Computed values

[DFT (PBEsol)] SnGaCu6 in Pmm2, orthorhombic: a = 4.240 Å, unit cell dimension b = 5.339 Å, length of lattice vector c = 4.577 Å, theoretical density = 9.129 g/cm3, ⟨d_NN⟩ = 2.566 Å
[DFT (PBE)] MgZnO2 in Pm, -1% biaxial strain in the (001) plane: a = 5.207 Å, unit cell dimension b = 3.010 Å, length of lattice vector c = 7.469 Å, theoretical density = 5.179 g/cm3, ⟨d_NN⟩ = 2.119 Å, shortest O nearest-neighbour distance = 2.098 Å
[DFT (PBE)] TbNiAl3 in Pnma: a = 8.163 Å, unit cell dimension b = 4.047 Å, length of lattice vector c = 10.66 Å [experiment: a = 8.148 Å (polycrystal, X-ray powder diffraction, on the paper's own axes)]
[PBE+D3(BJ)] CuO in P63/mmc: a = 3.205 Å, theoretical density = 5.242 g/cm3, ⟨d_NN⟩ = 1.851 Å, shortest O nearest-neighbour distance = 1.850 Å, maximum first-shell bond length around oxygen = 1.851 Å [experiment: CuO (tenorite, C2/c): density = 6450 kg/m³]
[DFT (PBEsol)] AlGa3SbPAs2 in Pm, monoclinic, +0.75% biaxial strain in the (001) plane: a = 5.750 Å, unit cell dimension b = 4.079 Å, length of lattice vector c = 8.071 Å, theoretical density = 4.726 g/cm3, ⟨d_NN⟩ = 2.443 Å, shortest Al nearest-neighbour distance = 2.399 Å
[r2SCAN meta-GGA] SnHfPb2O6 in Pmm2, orthorhombic: a = 4.116 Å, unit cell dimension b = 5.791 Å, length of lattice vector c = 5.869 Å, theoretical density = 9.587 g/cm3, ⟨d_NN⟩ = 2.108 Å, shortest Hf nearest-neighbour distance = 2.017 Å
[r2SCAN meta-GGA] MoWO6 in Cmmm, orthorhombic: a = 7.393 Å, unit cell dimension b = 12.81 Å, length of lattice vector c = 7.602 Å, theoretical density = 5.201 g/cm3, ⟨d_NN⟩ = 1.900 Å, shortest O nearest-neighbour distance = 1.895 Å
[DFT (PBE)] bismuth indate in Pnma, orthorhombic, +2% biaxial strain in the (001) plane: a = 6.218 Å, unit cell dimension b = 8.383 Å, length of lattice vector c = 5.576 Å, theoretical density = 8.498 g/cm3, ⟨d_NN⟩ = 2.217 Å, shortest Bi nearest-neighbour distance = 2.208 Å [experiment: BiInO3 (Pnma): a = 5.955, b = 8.386, c = 5.602 Å (diffraction, on the paper's own axes)]